SrNiSn3 (I4mm, tetragonal) by HSE06 (remark: doubtful: it includes the strain energy of another functional's geometry) => heat of formation -0.46 eV per atom
Lu2S2Te (Immm, orthorhombic) by PET-OMat-S (machine-learned potential) => G_Hill 26.25 GPa, modulus of elasticity (Hill average) 66.89 GPa, VRH Poisson's ratio 0.274, longitudinal wave velocity of the polycrystalline aggregate 3.653 km s⁻¹, shear sound speed (polycrystalline) 2.037 km s⁻¹, elastic-constant Debye temperature T_D 221.2 K
HfS2 (Pca2_1, orthorhombic) by PBEsol => elastic-constant Debye temperature T_D 322.7 K
Cs2KVBr6 (Fm-3m, cubic), on the lattice of Cs2KVCl6 by PBEsol (remark: doubtful: the average over energy may be far from the value at the Fermi level itself, and can even change the other way) => average DOS within approximately ±0.2 eV of the Fermi level 0.681 states/eV per atom
C10H8N6 (P2_1, monoclinic), at 1 GPa by LAK (remark: doubtful) => m_e* 4.00 m₀
Au4AgCuAl2 (R-3m, rhombohedral), +6.75% shear strain between [11-20] and [1-100] by EAM (force field) => E_strained − E_unstrained 5.883 meV/atom, shear stress σ_s 1.701 GPa
Hf2SiPTe2 (P-4m2) by HSE06 => calculated band-gap energy 0.00 eV
Ta3Hf4 (I4/mmm) by r²SCAN => calculated band-gap energy 0.00 eV
wurtzite ZnPo by PET-MAD-S 1.6 (machine-learned potential) => volume per atom 31.7 A^3/atom; vs experimental value: ZnPo (F-43m): volume = 31.39 Å³/atom (diffraction)
Co3Al2Si (P4/mmm), spins ferromagnetic by PBEsol+SOC => average DOS within approximately ±0.4 eV of the Fermi level 0.528 states/eV per atom, largest atomic spin magnetic moment 0.481 μ_B, magnitude of the largest atomic orbital magnetic moment 0.015 μ_B
RbMg4Sb3 (P4/mmm, tetragonal), +1% uniaxial strain along [001] by AM05 => volume per atom 31.3 A^3/atom
Nb5Zn (P4/mmm, tetragonal) by WC => heat of formation 0.06 eV per atom
Nb7Ge (I4/mmm, tetragonal), -3% uniaxial strain along [110] by PBEsol => average DOS within approximately ±0.2 eV of the Fermi level 1.103 states/eV per atom, E_strained − E_unstrained 5.646 meV/atom, σ_uniaxial (tensile > 0) -3.138 GPa
MgHfPtZn (P4_2/mmc, tetragonal), +3.6% biaxial strain in the (001) plane, other dimensions held by r²SCAN => nearest-neighbor distance averaged over all atoms 2.873 angstrom, shortest center-to-vertex distance in the Zn coordination polyhedron 2.873 angstrom, longest Zn–X distance (X = first-shell neighbor) 2.873 angstrom
MgCd2ZnTe4 (R3m, rhombohedral), R3m order with 10% unlike pairs by HSE06 => E − E(R3m order, 40% unlike pairs) 0.603 meV/atom
CrCdO6I (P-31c), spins alternating (0001) planes by TASK => net magnetization 0.00 Bohr magnetons per atom